Experiment gives ZrO2 (P42/nmc) a band gap of 5.8 eV (tetragonal). According to LDA, tetragonal zirconium oxide has a calculated energy band gap of 3.98 eV.
At the r2SCAN level, Ta2W4C3N3 [Cm, monoclinic] shows a calculated energy band gap of 0.00 eV.
According to HSE03, a sheet of Sn3S3TeSe2 has a calculated energy band gap of 1.01 eV.
Experimentally, ZrSSe (alloy, P-3m1) has a band gap of 1.32 eV (optical absorption). At the r2SCAN+D3(BJ) level, ZrSSe [C2/m, monoclinic] shows a calculated energy band gap of 0.90 eV.
At the LAK level, SnSiO4 [P-421m, tetragonal] shows a calculated energy band gap of 3.20 eV.
Measurements on WS2 (R3m) find an optical gap of 2.0 eV (nanostructure, 1 layer, 295 K, photoluminescence). At the rev-vdW-DF2 level, a sheet of 3R-WS2 [R3m] (2 layers) shows a calculated energy band gap of 1.43 eV.
As measured, bulk Ga2O3 (β, C2/m) has an optical gap of 4.7 eV (single crystal, (100) face, UV transmission). According to PBEsol, beta-gallia(100) [C2/m, monoclinic] (film 17.9 angstroms in thickness) has a calculated energy band gap of 2.20 eV.
According to HSE06@PBE, potassium tantalum niobium oxide (K3TaNb2O9) [Cmmm, orthorhombic] has a calculated energy band gap of 3.58 eV.
Measurements on bulk AlN (wurtzite, P63mc) find a band gap of 6.2 eV (298 K). At the HSE06@PBE level, wurtzite aluminum nitride(10-10) (film 5.4 angstroms in thickness) shows a calculated energy band gap of 3.82 eV.
At the PBEsol0 level, Pb2Ge2TeSe3 [Cm, monoclinic] shows a calculated energy band gap of 1.38 eV.
Experimentally, LiTaO3 (R3c) has a band gap of 4.7 eV. At the mBJ level, lithium tantalate [R-3c, rhombohedral] shows a calculated energy band gap of 4.59 eV.
At the PBE level, InScAlGaO6 [R3, rhombohedral] shows a calculated energy band gap of 3.04 eV.
At the HSE06 level, an isolated sheet of Tl2Ti2AsPSe10 [Cm, monoclinic] (2-layer stack) shows a calculated energy band gap of 1.59 eV.
Experiment gives bulk PtAl (cubic chiral B20 (FeSi type), P213) a band gap of 0 eV (metallic, no gap). At the LDA level, the (110) face of Pt-Al compound PtAl [P4/mmm, tetragonal] (film 4.5 angstroms in thickness) shows a calculated energy band gap of 0.00 eV.
At the PBE0@PBE level, Zn4S3Se [Cm, monoclinic] shows a calculated energy band gap of 3.74 eV.
At the r2SCAN level, bismuth barium nitride (BiBa3N) [P63/mmc, hexagonal] shows a calculated energy band gap of 1.13 eV.
According to PBE, the (11-20) surface of HfZrN2 [P-6m2] (6.3 Å film) has a calculated energy band gap of 0.00 eV.
At the LDA level, a (100) slab of Al-Cu compound Al2Cu (thickness: approx. 13 Å) shows a calculated energy band gap of 0.00 eV.
As measured, bulk In (I4/mmm) has a band gap of 0 eV (a metal, no gap). According to PBE, indium(001) [Im-3m, cubic] (film 7.6 angstroms in thickness) has a calculated energy band gap of 0.00 eV.
At the GW (G0W0 from PBE) level, chalcopyrite NaPN2 shows a calculated energy band gap of 6.48 eV.
Experiment gives bulk BaS (Fm-3m) a band gap of 4.0 eV. According to PBEsol, rock-salt barium sulphide(110) [Fm-3m, cubic] (film 20.2 angstroms in thickness) has a calculated energy band gap of 1.59 eV.
In the lab, Al0.5Ga1.5O3 (alloy, monoclinic beta, C2/m) shows a band gap of 5.15 eV (film, XPS energy loss onset). At the r2SCAN+rVV10 level, gallium aluminum oxide (Ga3AlO6) [R3, rhombohedral] shows a calculated energy band gap of 4.23 eV.
At the HSE06@PBE level, the (11-20) face of cesium rubidium fluoride (CsRbF2) [R-3m, rhombohedral] (film 8.4 angstroms in thickness) shows a calculated energy band gap of 6.20 eV.
According to HSE06@PBE, In3Se2S [Cm, monoclinic] has a calculated energy band gap of 1.10 eV.